{"formula": "orthorhombic ordered In0.2Al0.8Sb", "sg": "Imm2, no. 44", "case": "-1.5% biaxial strain parallel to (001)", "xc": "PBEsol", "mean atomic volume [Å3/atom]": 29.7}
{"formula": "Sr2Ni2Ru2SiGe3", "sg": "C2", "xc": "PBEsol", "mean atomic volume [Å3/atom]": 17.7}
{"formula": "Ca2AuPd", "sg": "P4/mmm", "xc": "LDA", "mean atomic volume [Å3/atom]": 20.8}
{"formula": "tetragonal In2ZnGeN4", "sg": "I-4, no. 82", "xc": "HSE06", "mean atomic volume [Å3/atom]": 13.3}
{"formula": "IrPt2Al2", "sg": "P-3m1", "case": "at 10 GPa", "xc": "PET-OMAD-S (machine-learned potential)", "mean atomic volume [Å3/atom]": 14.3}
{"formula": "tetragonal intermetallic W4MoAl", "sg": "P4/mmm, no. 123", "xc": "HISS", "mean atomic volume [Å3/atom]": 15.4}
{"formula": "rhombohedral magnesium aluminum titanium oxide MgAl2TiO6", "sg": "R3, no. 146", "xc": "HSE06", "mean atomic volume [Å3/atom]": 9.2}
{"formula": "hexagonal intermetallic Ti3Fe2Ga3", "sg": "P-62m, no. 189", "xc": "HSEsol", "mean atomic volume [Å3/atom]": 13.8}
{"formula": "rhombohedral calcium cyanamide (CaCN2)", "sg": "R-3m, no. 166", "measured": "volume 14.54 Å³/atom (diffraction)", "xc": "PET-OMat-S (machine-learned potential)", "mean atomic volume [Å3/atom]": 14.9}
{"formula": "orthorhombic AlBP2", "sg": "Pmn2_1, no. 31", "xc": "r²SCAN", "mean atomic volume [Å3/atom]": 15.7}
{"formula": "orthorhombic yttrium hafnium nitride Y2HfN", "sg": "Immm, no. 71", "xc": "r²SCAN+D3(BJ)", "mean atomic volume [Å3/atom]": 21.8}
{"formula": "trigonal intermetallic Zr2TaRh9", "sg": "P-3m1, no. 164", "xc": "PET-OMat-S (machine-learned potential)", "mean atomic volume [Å3/atom]": 15.2}
{"formula": "cubic barium hexafluorotitanate (BaTiF6)", "sg": "Fm-3m, no. 225", "xc": "r²SCAN", "mean atomic volume [Å3/atom]": 22.3}
{"formula": "orthorhombic intermetallic TiV", "sg": "Imma, no. 74", "xc": "r²SCAN", "mean atomic volume [Å3/atom]": 15.2}
{"formula": "monoclinic intermetallic Mg2HfIn", "sg": "C2/m, no. 12", "xc": "HSE06", "mean atomic volume [Å3/atom]": 21.1}
{"formula": "orthorhombic niobium molybdenum silicide NbMo4Si", "sg": "Amm2, no. 38", "xc": "HSE06", "mean atomic volume [Å3/atom]": 15.2}
{"formula": "GaAl2N3", "sg": "Immm", "case": "+1.5% biaxial strain in the (010) plane", "xc": "r²SCAN", "mean atomic volume [Å3/atom]": 8.8}
{"formula": "tetragonal intermetallic Y2MgAl", "sg": "P4/mmm, no. 123", "xc": "PET-OMAD-S (machine-learned potential)", "mean atomic volume [Å3/atom]": 24.5}
{"formula": "RbNaAuBi", "sg": "Ama2", "xc": "PET-OMAD-S (machine-learned potential)", "mean atomic volume [Å3/atom]": 32.6}
{"formula": "orthorhombic Pb2Ge3SeTe4", "sg": "Imm2, no. 44", "xc": "LDA", "mean atomic volume [Å3/atom]": 27.7}
{"formula": "PdAg", "sg": "P-6m2", "xc": "optB88-vdW", "mean atomic volume [Å3/atom]": 16.3}
{"formula": "rock-salt TaC", "sg": "Fm-3m", "measured": "volume 11.04 Å³/atom (diffraction)", "xc": "PBEsol", "mean atomic volume [Å3/atom]": 10.9}
{"formula": "monoclinic ordered In0.2Al0.8Sb0.8P0.2", "sg": "Cm, no. 8", "xc": "r²SCAN", "mean atomic volume [Å3/atom]": 28.4}
{"formula": "VCrSe4", "sg": "P2/m", "xc": "rVV10", "remark": "doubtful", "mean atomic volume [Å3/atom]": 20.8}
{"formula": "hexagonal intermetallic TiPtAl", "sg": "P6_3/mmc, no. 194", "case": "ε_[11-20] = +1.2%, uniaxial", "xc": "PBEsol", "mean atomic volume [Å3/atom]": 15.1}
{"formula": "hexagonal intermetallic SrAgSn", "sg": "P6_3/mmc, no. 194", "xc": "SOGGA", "mean atomic volume [Å3/atom]": 26.1}
{"formula": "tetragonal SrLu2S2H4", "sg": "I4/mmm, no. 139", "case": "ε_[100] = -0.5%, uniaxial", "xc": "HSE06", "mean atomic volume [Å3/atom]": 14.6}
{"formula": "triclinic MgBeSn2P2As2", "sg": "P1, no. 1", "xc": "r²SCAN", "mean atomic volume [Å3/atom]": 23.5}
{"formula": "orthorhombic intermetallic WRh", "sg": "Pmma, no. 51", "case": "+2.4% biaxial strain parallel to (010)", "xc": "HISS", "mean atomic volume [Å3/atom]": 14.8}
{"formula": "LuZnAsO", "sg": "R-3m", "xc": "BLYP", "mean atomic volume [Å3/atom]": 17.9}
{"formula": "orthorhombic palladium platinum sulfide Pd3PtS4", "sg": "Fmmm, no. 69", "xc": "TM", "mean atomic volume [Å3/atom]": 18.5}
{"formula": "tetragonal rhodium zinc silicide Rh2ZnSi", "sg": "P4/mmm, no. 123", "xc": "LDA", "mean atomic volume [Å3/atom]": 12.6}